When cubic TmIn3 in No. 221 is calculated with rev-vdW-DF2, the lattice constant a is 4.580 Å. As measured, it has a = 4.549 Å (diffraction).
We ran HSEsol on tetragonal LaOCl in No. 129 and found that its calculated least direct gap is 5.56 eV.
We ran LC-ωPBE on orthorhombic BaZn2As2 (r2SCAN-optimized structure) and found that its calculated band gap is 4.69 eV. As measured, BaZn2As2 (tetragonal ThCr2Si2-type (beta), I4/mmm) has a band gap of 0.23 eV (ceramic, four-probe dc conductivity).
When half-Heusler MnPtSn in No. 216 is calculated with r²SCAN+D3 (remark: D3 may have made this false), the magnetic moment is 1.31 μB per atom. As measured, it has a saturation moment per atom of 1.17 μB (ground state).
We ran r²SCAN-L on rhombohedral TlBiS2 in No. 166 and found that its formation energy is -0.52 eV per atom.
We ran HSE06+D3 on triclinic ZnMoO4 in No. 2 (remark: D3 may have made this false) and found that its volume is 14.1 Å³ per atom. In the lab, it shows a volume of 14.27 Å³/atom (diffraction).
When wulfenite (PbMoO4) in I41/a (on the r2SCAN structure) is calculated with evGW0, the calculated band gap is 4.65 eV.
When monoclinic SrHI3O9 in No. 14 is calculated with r²SCAN, the formation energy is -0.91 eV per atom.
We ran vdW-DF-cx on CrS in C2/c and found that its volume is 13.6 Å³ per atom. In experiments on CrS (P63/mmc), the volume is 14.81 Å³/atom (diffraction).
When alpha-NiS in P63/mmc is calculated with B3LYP, the calculated least direct gap is 2.52 eV.
When B33 ZrNi in Cmcm is calculated with r²SCAN+D3, the longitudinal speed of sound is 5.17 km/s, the transverse speed of sound is 2.27 km/s and the Debye temperature is 294 K. Experimentally, ZrNi (Cmcm) has a Debye temperature of 270 K (CrB type).
When V2AlC MAX phase is calculated with BEEF-vdW (remark: the same as without the splitting, since it is a metal in BEEF-vdW), the highest phonon at Γ with LO-TO splitting is 692 cm⁻¹.
We ran revPBE on monoclinic BaGa2Si2O8 in No. 15 and found that its static dielectric constant is 9.0. In the lab, BaGa2Si2O8 (phase not stated) shows a static permittivity of 7.6 (ceramic, at microwave frequency).
When sursassite (Mn2Al3Si3O11(OH)3) is calculated with LAK, the lattice constant a is 8.672 Å, the lattice constant b is 5.772 Å, the lattice constant c is 9.744 Å and the cell angle β is 109.12 degrees.
When NaBrO3 in P213 is calculated with optB86b-vdW, the calculated band gap is 4.42 eV. Experimentally, it has an optical gap of 4.85 eV (single crystal, fundamental absorption, indirect transitions, optical absorption).
When Rb3Ti3O(PO4)3(P2O7) in Pca21 is calculated with r²SCAN+D3, the formation energy is -2.78 eV per atom.
We ran r²SCAN on hexagonal YSi2 and found that its volume is 19.1 Å³ per atom. Measurements on it find a volume of 17.53 Å³/atom (diffraction).
When orthorhombic K4Nb2S11 in No. 29 is calculated with rVV10, the calculated least direct gap is 1.36 eV.
We ran HSE06 on CdCl2-type NiI2 and found that its lattice constant a is 3.972 Å and its lattice constant c is 22.258 Å. Measurements on NiI2 (R-3m) find a = 3.892 Å (CdCl2 type).
When stolzite (PbWO4) is calculated with BEEF-vdW, the lattice constant a is 5.567 Å and the lattice constant c is 12.400 Å. Measurements on it find a = 5.46, c = 12.05 Å (stolzite).
We ran r²SCAN-L on monoclinic AuCl3 in No. 14 and found that its lattice constant a is 6.586 Å, its lattice constant b is 11.159 Å, its lattice constant c is 6.532 Å and its cell angle β is 112.89 degrees. Measurements on AuCl3 (P21/c) find a = 6.57, b = 11.04, c = 6.44 Å (X-ray cell quoted from Acta Cryst. 11, on the paper's own axes).
We ran r²SCANh on cubic perovskite SrTiO3 and found that its volume is 11.8 Å³ per atom. In experiments on it, the volume is 11.91 Å³/atom (diffraction).
We ran PBE+D3 on zircon (ZrSiO4) and found that its volume is 11.0 Å³ per atom. When ZrSiO4 (I41/amd) is measured, the volume is 10.90 Å³/atom (diffraction).
When inverse spinel CoFe2O4 in No. 74 is calculated with rev-vdW-DF2, the magnetic moment is 0.43 μB per atom. When CoFe2O4 (inverse spinel, Fd-3m) is measured, the saturation moment per atom is 0.514 μB.